Task: estimate the PET-OMAD-S (machine-learned potential) result for cubic ordered Hf₃Sn₀.₅Si₀.₅ (No. 200) (constrained to the Hf₆WSi lattice).
Answer: bulk modulus B_0 126 GPa

Task: estimate the PBEsol result for trigonal Ba₃Ta₂CrO₉ (No. 164) (-1% strain applied along the [0001] axis).
Answer: DOS within ~0.4 eV of E_F 0.131 states/eV per atom, spin polarization near the Fermi level -78.86 %, highest spin magnetic moment among all atomic sites 2.044 Bohr magnetons, energy difference ΔE with respect to the unstrained lattice 1.025 meV per atom and σ (uniaxial, tension positive) -2.569 GPa

Task: estimate the PBE0 result for orthorhombic In₄BiAs₂Sb (No. 21) (atomic ordering with P4̄m2 symmetry) (remark: doubtful: the k-mesh, or the interpolation on it, may be too coarse).
Answer: computed band gap E_g 0.6 eV

Q: What does HSE06 give for trigonal NaCuCdS₂ (No. 156)?
A: The computed band gap E_g is 1.2 eV.

Task: estimate the PBEsol result for MgSnBr6 (P312).
Answer: formation enthalpy -1.0 eV atom⁻¹

Q: What does WC give for orthorhombic PbO₂ (No. 62)?
A: The DOS within ~0.4 eV of E_F is 0.567 states/eV per atom.

Task: estimate the HSE06+D3(BJ) result for trigonal ordered PtSe₁.₇₅Te₀.₂₅ (No. 156).
Answer: DOS within ~0.4 eV of E_F 0.210 states/eV per atom

Q: What does LDA give for W2Mn4GeSi (P4/mmm)?
A: The DOS within ~0.2 eV of E_F is 0.470 states/eV per atom.

Q: What does GW (G₀W₀@r2SCAN) give for BaSb3 (P21/c) (at 2 GPa)?
A: The computed direct band gap is 0.896 eV.

Task: estimate the PBEsol result for monoclinic Na₂ZnSnSSe₃ (No. 8).
Answer: cell volume per atom 25 Å^3/atom

Task: estimate the r²SCAN result for VCo5Ga6 (Immm).
Answer: DOS within ~0.4 eV of E_F 0.469 states/eV per atom, spin polarization near the Fermi level 7.12 % and highest spin magnetic moment among all atomic sites 1.689 Bohr magnetons

Task: estimate the PBEsol result for 2H-InAgO₂ (No. 194).
Answer: cell volume per atom 15 Å^3/atom
As measured, InAgO2 (R-3m) has a volume of 14.63 Å³/atom (diffraction).

Q: What does SOGGA give for orthorhombic Pd₂InBi₃ (No. 38)?
A: The DOS within ~0.2 eV of E_F is 0.512 states/eV per atom.

Task: estimate the HSE06 result for Th3P4-type Hf₃N₄ ((110) plane strained biaxially by +3%, remaining dimensions unchanged).
Answer: average distance from each atom to its closest neighbor 2.173 Å, minimum first-shell distance around Hf 2.170 Å and maximum first-shell Hf–neighbour separation r_max 2.623 Å

Q: What does PBEsol give for monoclinic Rb₂SrZn₂S₄ (No. 12)?
A: The cell volume per atom is 26 Å^3/atom.

Task: estimate the PBEsol result for tetragonal PrRhNiSnSb (No. 129).
Answer: formation enthalpy -0.7 eV atom⁻¹

Q: What does PBEsol give for ScIrCoSn (F-43m)?
A: The min. optical phonon freq. at Γ (imag. as negative) is 147.9 cm⁻¹.

Q: What does PET-OMat-S (machine-learned potential) give for tetragonal Ta₄Pd (No. 87)?
A: The bulk modulus B_0 is 193 GPa.

Q: What does PBEsol give for trigonal Fe₂In₃ (No. 164) ((0001) plane strained biaxially by +2%, remaining dimensions unchanged)?
A: The total magnetic moment per atom is 0.9 Bohr magnetons per atom.

Task: estimate the SevenNet-0 (machine-learned potential) result for tetragonal VCu₂Ge (No. 139) (uniaxial [110] strain of +2%, laterally clamped).
Answer: energy difference ΔE with respect to the unstrained lattice 4.092 meV per atom and σ (uniaxial, tension positive) 4.844 GPa

Task: estimate the rVV10 result for Na2HCl (P4/mmm).
Answer: elastic Debye temperature θ_D 379.4 K

Task: estimate the revTPSS result for orthorhombic Ti₃TaNb₂GeSi₂ (No. 38).
Answer: computed band gap E_g 0.0 eV

Q: What does optB88-vdW give for PbSiP2 (P3m1) (-3% biaxial strain in the (0001) plane)?
A: The computed band gap E_g is 0.0 eV.

Q: What does PET-OMAD-S (machine-learned potential) give for tetragonal Au₈Ag (No. 139) (remark: without LO-TO splitting)?
A: The ω_max(Γ) is 140 cm⁻¹.